Task: estimate the LC-ωPBE result for ZnS in P3m1 (+5.4% shear strain between [0001] and [1-100]).
Answer: calculated minimum direct energy gap 8.288 eV
In experiments on unstrained ZnS (zincblende, F-43m), the band gap is 3.8 eV (direct).

Q: What does HSE06 give for ordered Zr₀.₅Ti₀.₅SnC₂ in No. 156?
A: The calculated minimum direct energy gap is 2.101 eV and the directionally averaged hole effective mass (harmonic mean) is 0.472 m_0.

Q: What does CAM-B3LYP give for AuBa₂N in No. 166?
A: The calculated minimum direct energy gap is 3.915 eV.

Task: estimate the HSE06 result for Cu2CdSnTe4 in I-42m (+2.25% uniaxial strain along [100], other dimensions held).
Answer: calculated minimum direct energy gap 0.653 eV, strain energy 2.965 meV per atom and σ_uniaxial (tensile > 0) 1.369 GPa

Task: estimate the B1WC result for chalcopyrite cadmium germanium arsenide in No. 122 (-1.5% uniaxial strain along [110]).
Answer: calculated minimum direct energy gap 0.500 eV
Measurements on unstrained CdGeAs2 (I-42d) find a band gap of 0.57 eV.

Q: What does r2SCAN give for NaGaAs in C2/m (at 3 GPa)?
A: The calculated minimum direct energy gap is 0.956 eV.

Task: estimate the DD-RSH-CAM result for 3R-molybdenum diselenide in No. 160 (+2.4% biaxial strain in the (0001) plane, other dimensions held).
Answer: calculated minimum direct energy gap 1.609 eV
As measured, unstrained MoSe2 (P63/mmc) has a smallest direct gap of 1.47 eV (single crystal, optical absorption).

Task: estimate the HSE06 result for ordered Ba₀.₅Sr₀.₅Te in No. 160.
Answer: calculated minimum direct energy gap 2.968 eV and directionally averaged hole effective mass (harmonic mean) 0.386 m_0

Q: What does HSE06 give for AgGaO₂ (silver gallium oxide) in No. 122 (+1.2% uniaxial strain along [110])?
A: The calculated minimum direct energy gap is 1.776 eV, the strain energy is 0.480 meV per atom and the σ_uniaxial (tensile > 0) is 0.922 GPa.
In experiments on unstrained AgGaO2 (Pna21), the band gap is 2.2 eV (powder).

Q: What does revM11 give for AlB2P2As in I-4m2 (+3% biaxial strain in the (100) plane, other dimensions held)?
A: The calculated minimum direct energy gap is 6.206 eV.

Q: What does mTASK give for As₄GeMg₂Pb in No. 82?
A: The calculated minimum direct energy gap is 1.310 eV.

Task: estimate the HSE06 result for AgK₂O₄Sb in No. 82 (-2% biaxial strain in the (001) plane).
Answer: calculated minimum direct energy gap 2.574 eV, strain energy 1.250 meV per atom and avg. in-plane stress (+ = tension) -0.412 GPa

Q: What does HSE06 give for Y4GaN5 in Immm?
A: The calculated minimum direct energy gap is 1.946 eV.

Q: What does MS2 give for CaSSe₂Zn₂ in No. 119?
A: The calculated minimum direct energy gap is 2.106 eV.

Task: estimate the GW (G0W0 from HSE06) result for BaSrSn2Te4 in P2/m.
Answer: calculated minimum direct energy gap 1.897 eV

Task: estimate the HSE06 result for LiRbS in No. 187.
Answer: calculated minimum direct energy gap 3.376 eV

Task: estimate the HSE06 result for Ag2GeMoN4 in I-4 (on the lattice of Na2GeMoN4).
Answer: calculated minimum direct energy gap 2.230 eV

Task: estimate the r2SCAN+rVV10 result for BeHgS₂ in No. 160.
Answer: calculated minimum direct energy gap 1.183 eV

Q: What does HISS give for As₂Se₃ (arsenic triselenide) in No. 12 (-1.5% uniaxial strain along [100])?
A: The calculated minimum direct energy gap is 1.327 eV.
As measured, unstrained As2Se3 (phase not stated) has a smallest direct gap of 2.2 eV (single crystal, optical absorption and photoconduction).

Q: What does PBEsol give for Al₂Se₄Sr in No. 66?
A: The calculated minimum direct energy gap is 3.064 eV.

Task: estimate the WC+SOC result for wurtzite aluminum arsenide.
Answer: calculated minimum direct energy gap 1.606 eV
In the lab, AlAs (zinc blende, F-43m) shows a smallest direct gap of 2.9 eV (photoresponse of surface barrier contact).

Task: estimate the r2SCAN result for Al₂GaP₂Sb in No. 119 (at 1 GPa).
Answer: calculated minimum direct energy gap 1.342 eV

Task: estimate the HSE06 result for MgZnO2 in I41/amd (on the lattice of MgNiO2).
Answer: calculated minimum direct energy gap 5.237 eV
Measurements on MgZnO2 (alloy, P63mc) find a band gap of 4.5 eV (film).

Q: What does DD-RSH-CAM give for Ge2N2O in Cmc21 (-0.8% biaxial strain in the (001) plane)?
A: The calculated minimum direct energy gap is 5.988 eV.